At the HSEsol level, rhombohedral MgPb3SeTe3 (R3m) shows a computed band gap of 0.98 eV.

At the r2SCAN level, orthorhombic ScRhPtAu (Pmmm) shows a volume of 16.0 Å³ per atom.

At the HSE06 level, rhombohedral Cd3HgSe4 (R3m) shows a volume of 29.1 Å³ per atom.

At the B1WC level, BaBi2O4 (C2/m) shows a computed band gap of 3.75 eV.

According to PBEsol, ZrAuGe (P-6m2) has a density of states within about 0.4 eV of the Fermi level of 0.471 states/eV per atom, a shear modulus (Hill average) of 50.64 GPa, a Young's modulus (Hill average) of 135.5 GPa, an elastic constant C11 of 223.8 GPa, an elastic constant C12 of 150.2 GPa and an elastic constant C13 of 97.83 GPa.

According to MACE-MPA-0 (machine-learned potential), monoclinic CsGaSe2 (C2/c) has a formation energy of -1.01 eV per atom.

At the r2SCAN level, tetragonal Cd2SiO4 (I-42d) shows a lowest optical phonon at the zone centre (negative if imaginary) of 68.11 cm⁻¹.

At the r2SCAN level, cubic Rh2ZnAl (Fm-3m) shows a lattice constant a of 5.956 Å, a density of 9.372 g/cm³, a mean distance to the nearest neighbour of 2.579 Å, a shortest distance from Al to its first shell of neighbours of 2.579 Å and a longest distance from Al to its first shell of neighbours of 2.579 Å.

At the HSE06 level, trigonal MoWSi2C4 (P3m1) shows a density of states within about 0.2 eV of the Fermi level of 0.262 states/eV per atom.

According to PBEsol, orthorhombic Sn3Si2 (Imm2) has a computed band gap of 0.00 eV.

At the r2SCAN level, rocksalt GaAs (Fm-3m) shows a volume of 18.9 Å³ per atom. Experimentally, GaAs (F-43m) has a volume of 22.59 Å³/atom (diffraction).

At the HSE06+D3 level, monoclinic CaClI (C2/m) (external pressure of 1.5 GPa) shows a computed band gap of 5.23 eV.

According to r2SCAN, cubic Fr2BaSrF6 (Fm-3m) has a volume of 23.9 Å³ per atom.

According to LDA, cubic CaWF6 (Fm-3m) has a formation energy of -3.21 eV per atom.

At the HISS level, tetragonal Mg2Y6Ga3Si (I4mm) shows a computed band gap of 0.00 eV.

At the rigid-ion Morse (force field) level, orthorhombic TiSi3O8 (Cmmm) shows a volume of 8.9 Å³ per atom.

At the LDA level, tetragonal Mg2SeTe (P4/mmm) shows a formation energy of -1.01 eV per atom.

At the r2SCAN+D3(BJ) level, Bi4Se2S (R-3m) (at 3 GPa) shows a change in volume of -6.657 %.

According to HSE06+BSE, rhombohedral CsLi2BiBr6 (R-3) ((10-10) plane strained biaxially by -0.5%) has a binding energy of the lowest direct exciton of 0.912 eV, an energy of the lowest bright exciton of 3.565 eV and a refractive index at 589 nm with excitons of 2.084.

At the HSE06 level, rhombohedral In2Al3P4Sb (R3m) ((11-20) plane strained biaxially by +2%) shows a lowest optical phonon at the zone centre (negative if imaginary) of 44.75 cm⁻¹.

According to r2SCAN, trigonal Mg3HgZn4S8 (P3m1) has an electron effective mass of 0.26 electron masses.

According to r2SCAN, AuCuF6 (R-3) has a volume of 14.0 Å³ per atom.

At the r2SCAN level, triclinic YScHf2Ag2 (P-1) shows a density of states within about 0.4 eV of the Fermi level of 0.796 states/eV per atom, a highest zone-centre vibration of the computed cell of 213.0 cm⁻¹ and an energy of mixing from ScHfAg and YHfAg in the Cmcm structure of 10.88 meV/atom.

At the PBEsol level, tetragonal ScZrRuAu (P4mm) shows a formation energy of -0.65 eV per atom.